| formula | space group | functional | calculated band gap [eV] | lab value |
|---|---|---|---|---|
| YTOS | I4/mmm | r²SCAN+rVV10 | 1.14 | band gap = 1.9 eV (Ruddlesden-Popper type layered perovskite, tetragonal, powder, UV-vis diffuse reflectance spectroscopy) |
| Ca4Al2Ge2O10(O2) | P1 | r²SCAN+rVV10 | 3.29 | - |